Compound; Space group; Case; Functional; Remark; Result; experiment
CsAgMgTe2; I-4m2; [100] axis strained uniaxially by +1.5%; GGA-PBEsol; -; atomic volume 32.4 Å³/atom; -
PdAuIn2; Fm-3m; -; OFR2; -; atomic volume 18.3 Å³/atom; -
BaCdGaGe2; I-4m2; -; r2SCAN+SOC; -; formation energy from the elements -0.37 eV atom⁻¹; -
Ir3Pd; R-3m; -; r²SCAN; -; calculated band-gap energy 0.00 eV; -
Cu2CdSiSe2Te2; C2; -; GW (G0W0 from r2SCAN); -; calculated band-gap energy 0.98 eV; -
CsLiPdO2; C2/m; -; HSE; -; formation energy from the elements -1.15 eV atom⁻¹; -
RuIrGa2; Fm-3m; -; LDA; -; atomic volume 13.2 Å³/atom; -
Mg3Cu2In; P4/mmm; -; GGA-PBEsol; -; density of states N(E) averaged over approximately EF ± 0.2 eV 0.301 states/eV per atom; -
LaIn3; I4/mmm; -; HSEsol; -; calculated band-gap energy 0.00 eV; LaIn3 (AuCu3 type, Pm-3m): band gap 0 eV (a metal, no gap)
rock-salt scandium mononitride; -; [111] axis strained uniaxially by +3%; HSE; without LO-TO splitting; highest optical phonon frequency at Γ 290 cm⁻¹; ScN (Fm-3m): highest zone-centre phonon 340.7 cm⁻¹ (film, spectroscopic ellipsometry)
Pb3MgSe2Te2; R3m; in the Pb3CdSe2Te2 lattice; GGA-PBEsol; -; lowest zone-center optical phonon frequency (negative if imaginary) 38.69 cm⁻¹; -
MgCu2Ga; P4/mmm; applied [100]–[001] shear of +3.6%; HSE; -; lowest zone-center optical phonon frequency (negative if imaginary) 76.12 cm⁻¹; -
ScSi2NbO8; I-4; -; r2SCAN+rVV10; -; formation energy from the elements -3.16 eV atom⁻¹; -
Fr2NaBiH2F4; I4/mmm; -; HSE; -; B0 26 GPa; -
Ba4Sr2Te5S; Cm; -; LDA; doubtful: it includes the strain energy of another functional's geometry; ΔE_mix vs. P-3m1 Ba2SrS3 and P-3m1 Ba2SrTe3 23.47 meV atom⁻¹; -
BaPt2Au4; I4/mmm; -; r²SCAN; -; density of states N(E) averaged over approximately EF ± 0.2 eV 0.406 states/eV per atom; -
K3NaN4Cl2; Cm; -; optB88-vdW; -; atomic volume 21.5 Å³/atom; -
MgZn2O3; I-4m2; -1.5% biaxial strain in the (110) plane; PET-MAD-S 1.6 (machine-learned potential); -; "total energy per atom referenced to zero strain 1.742 meV atom⁻¹; average of the two in-plane principal stresses (tension taken as positive) -1.621 GPa"; -
BeLi2SnS4; I-4; -; HSE; -; calculated band-gap energy 3.66 eV; -
RbK2P; Fm-3m; -; GGA-PBEsol; -; "lowest zone-center optical phonon frequency (negative if imaginary) 72.77 cm⁻¹; refractive index difference ne − no 0.000"; -
L10 CoPt; P4/mmm; +2% uniaxial strain along [001], other dimensions held; GGA-PBEsol; without LO-TO splitting; highest optical phonon frequency at Γ 209 cm⁻¹; -
Mg2HgO3; P42/mmc; -; r²SCAN; -; calculated band-gap energy 0.89 eV; -
CaB2C2; Pnnm; -; HISS; -; calculated band-gap energy 1.24 eV; -
SbRuO3; R3c; -; vdW-DF-cx; -; "density of states N(E) averaged over approximately EF ± 0.4 eV 0.471 states/eV per atom; highest Gamma-point phonon wavenumber of the calculated cell 584.2 cm⁻¹"; -